First-principles data

At the r2SCAN+rVV10 level, Rb2CdCl2F2 (I4/mmm) shows a volume of 23.1 Å³/atom.
According to r2SCAN, of the electrons alone, at long wavelengths, zirconium nitride bromide (P4/nmm) has a birefringence of 0.554 and a refractive index of 2.437.
At the rev-vdW-DF2 level, BeIBr (Pmm2) shows a density of 4.32 g/cm³ and an energy above competing phases of 50 meV/atom.
As measured, AgAl (R-3m) has a volume of 17.18 Å³/atom (diffraction). According to r²SCAN, AgAl (P213) has a volume of 16.6 Å³/atom.